{"formula": "sodium gadolinium titanium oxide (NaGdTiO₄)", "sg": "P4̄2₁m", "xc": "r2SCAN", "volume [Å³/atom]": 12.7}
{"formula": "chalcopyrite ZnGeSb₂", "xc": "HSEsol", "volume [Å³/atom]": 27.7}
{"formula": "Al₄As₃P", "sg": "I4̄2m", "xc": "r2SCAN", "volume [Å³/atom]": 22.2}
{"formula": "yttrium silicide (Y₂Si₃)", "sg": "Immm", "xc": "r2SCAN+rVV10", "volume [Å³/atom]": 21.5}
{"formula": "niobium vanadium carbide (NbV₃C₂)", "sg": "Imma", "xc": "r2SCAN", "volume [Å³/atom]": 11.9}
{"formula": "Li₄Cu₂SbP", "sg": "Pmn2₁", "xc": "r2SCAN", "volume [Å³/atom]": 19.1}
{"formula": "Nd-Ir-Ag compound Nd₂IrAg", "sg": "P2₁/m", "xc": "r2SCAN", "volume [Å³/atom]": 25.4}
{"formula": "sodium vanadium oxide (NaV₂O₅)", "sg": "P1̄", "xc": "r2SCAN", "volume [Å³/atom]": 12.9, "experiment": "NaV2O5 (Pmmn): volume = 12.12 Å³/atom (diffraction)"}